Calculated properties

At the DFT-LDA level, NiSnF6 (R-3) (-3% uniaxial strain along [0001], other dimensions held) shows a largest spin moment on one atom of 1.674 μB, an energy relative to the unstrained cell of 4.907 meV/atom and a uniaxial stress, positive in tension of -3.324 GPa.
At the r²SCAN+rVV10 level, h-boron nitride (started as P63/mmc) shows a lattice constant a of 2.502 Å, a lattice constant c of 6.462 Å, a density of 2.352 g/cm³, a mean distance to the nearest neighbour of 1.445 Å and a shortest distance from B to another atom of 1.445 Å. As measured, BN (P63/mmc) has a = 2.504, c = 6.66 Å (hexagonal (h-BN)) and a density of 2.25 g/cm³ (graphite-like, crystal specific gravity).
According to DFT (PBEsol), Ca2OsO6 (P-3) (remark: doubtful: two programs disagree under PBEsol) has a mean electronic relative permittivity of 8.425 and a long-wavelength refractive index (mean over directions) of 2.903.
According to DFT-LDA, LiAg3Sr4As4 (I-42m, #121) (remark: doubtful: the gap is so narrow that the bands may be crossed or inverted) has a calculated band gap of 0.04 eV.
According to sX-LDA, hcp strontium (P6_3/mmc, #194) has a calculated band gap of 0.00 eV. As measured, Sr (Fm-3m) has a band gap of 0 eV (a metal, no gap).
According to DFT-LDA, ZnSiPSb (I212121) has a formation energy of -0.07 eV/atom.
At the r2SCAN meta-GGA level, BaPdCdGa (R3m, #160) (remark: without LO-TO splitting) shows a highest zone-center phonon of 166 cm-1.
According to HSE06 hybrid DFT, Fe6AlGe (P4/mmm, #123) (remark: doubtful: it relaxed to a cell whose proportions differ from the given one's by over 8%) has a volume of 13.0 Å³/atom.
According to DFT (PBEsol), Sc2HfS4 (Cmmm, #65) (remark: without LO-TO splitting) has a highest zone-center phonon of 357 cm-1.
According to MS-PBEl, YTlSnI6 (P312, #149) has a calculated band gap of 3.01 eV.
At the HSE06 hybrid DFT level, ordered HgS0.25Se0.25Te0.5 (I-42m, #121) (+2.4% uniaxial strain along [110]) shows a volume of 31.7 Å³/atom.
At the TM level, Bi2O2Te (bismuth oxytelluride) (I4/mmm, #139) shows a volume of 20.0 Å³/atom.
At the HSE06 hybrid DFT level, tetragonal rutile tin(IV) oxide (+3.6% uniaxial strain along [001]) shows a calculated smallest direct gap of 2.529 eV. As measured, SnO2 (P42/mnm) has a band gap of 3.5 eV (n-type electrode).
At the PET-OMAD-S (machine-learned potential) level, MgSe (magnesium selenide) (P4_2/mnm, #136) (at 3 GPa) shows a volume of 25.2 Å³/atom.
At the BEEF-vdW level, HfZrSnC (P-6m2, #187) shows a formation energy of -0.79 eV/atom.
According to r2SCAN meta-GGA, ordered In0.25Ga0.5Al0.25P0.5As0.5 (Cm, #8) has a lowest optical phonon at the zone centre (negative if imaginary) of 57.55 cm⁻¹.